| Crystal | Symmetry | System | Functional | Remark | VBM depth below vacuum [eV] | experiment |
|---|---|---|---|---|---|---|
| ZrS2 | R-3m, no. 166 | nanosheet, number of layers: 1 | HSE06+D3 | - | 7.1 | ZrS2 (P-3m1): ionisation energy 6.9 eV (single crystal, (001) face, photoemission threshold) |
| NaAsS2 | C2/c | (100) surface, 13.2 Å film | HSE06 | - | 5.5 | - |
| ZnB2C8N8 | P-3m1 | sheet, 2 layers | rev-vdW-DF2 | - | 9.9 | - |
| RbKSe5 | Cm | (010) surface, 8.4 Å film | HISS | - | 4.9 | - |
| LaSeO3F | P2_1/m, no. 11 | (001) slab, slab thickness = 13.4 Å | HISS | - | 6.6 | - |
| SiAs | - | neutral V_Si (site 3 of 3) in a sheet, simulation box of 36 atoms | GGA-PBEsol | - | 5.0 | - |
| AgHg2AlS4 | I-42m, no. 121 | (100) slab, slab thickness = 5.8 Å | LDA | - | 6.3 | - |
| SrZnOTe | P6_3mc, no. 186 | (11-20) slab, slab thickness = 10.4 Å | HISS | - | 5.4 | - |
| MgAcReO6 | P312, no. 149 | (11-20) slab, slab thickness = 10.5 Å | TASK | - | 6.3 | - |
| Cd3Zn2S5 | C2, no. 5 | (100) slab, slab thickness = 8.9 Å | HISS | - | 7.1 | - |
| ScTeI | Pmmn, no. 59 | nanosheet, 2-layer | HISS | - | 5.9 | - |
| KLiS | - | (100) film, about 13 Å thick | LDA | - | 4.1 | - |
| Mg2Pb3S4Se | R-3m, no. 166 | (11-20) slab, slab thickness = 8.0 Å | HSEsol | doubtful: the cells may differ in a second way, such as a distortion that only some of them made, so their differences needn't come from the stated change | 5.5 | - |
| Hf3N4 | C2/m, no. 12 | (001) slab, slab thickness = 5.4 Å | HSEsol | - | 5.6 | - |
| Rb4Au2O | C2/m | (010) surface, 10.8 Å film | HISS+SOC | - | 3.4 | - |
| Pt2SSe2Te | P21 | sheet, 3 layers | r2SCAN+rVV10 | doubtful | 5.8 | - |
| Na2ThF6 | P-31m | (11-20) surface, 8.4 Å film | HSE12+SOC | - | 9.0 | - |
| Cs2TiF6 | Fm-3m, no. 225 | (110) slab, slab thickness = 6.4 Å | r²SCAN | - | 8.6 | - |
| MoSeTe | Imm2, no. 44 | nanosheet, 2-layer | LDA | - | 5.2 | - |
| BaGeOsO6 | P312, no. 149 | (11-20) slab, slab thickness = 7.7 Å | r2SCAN+rVV10 | - | 5.8 | - |
| In3Al2N3P2 | Cm, no. 8 | (010) slab, slab thickness = 5.4 Å | GGA-PBEsol | - | 5.0 | - |
| Ga3AlP2Sb2 | P3m1, no. 156 | (11-20) slab, slab thickness = 10.2 Å | rMS-RPBEl | - | 4.8 | - |
| Na2AgAuTe2 | P-6m2, no. 187 | (11-20) slab, slab thickness = 4.7 Å | HSE06 | - | 4.8 | - |
| Ca4PBr5 | C2/m, no. 12 | (010) slab, slab thickness = 6.2 Å | LDA | - | 4.4 | - |
| Tl2ZrBr6 | - | (001)-oriented slab, ~12 Å thick, indexed on the ordered crystal's axes | r²SCAN | - | 6.8 | - |
| Ca2PbSnO6 | P2_1/c, no. 14 | (010) slab, slab thickness = 11.6 Å | HSE06 | - | 7.2 | - |
| Hg2SiTe4 | I-42m, no. 121 | (101) slab, slab thickness = 16.7 Å | r²SCAN | - | 5.4 | - |
| Cu2HgSiSeTe3 | Cm, no. 8 | (010) slab, slab thickness = 12.8 Å | LDA | doubtful: the cells may differ in a second way, such as a distortion that only some of them made, so their differences needn't come from the stated change | 5.2 | - |
| CsIF6 | R-3 | (11-20) surface, 16.2 Å film | AM05 | - | 7.4 | - |
| Sr5Se4Te | I4/m | (100) surface, 5.0 Å film | PBEsol+D3(BJ) | - | 4.2 | - |
| GaAl3P2Sb2 | Cm | (010) surface, 6.2 Å film | r2SCAN+D3(BJ) | - | 5.5 | - |
| InGaAl2P2Sb2 | Cm | (010) surface, 4.1 Å film | GGA-PBEsol | - | 5.3 | - |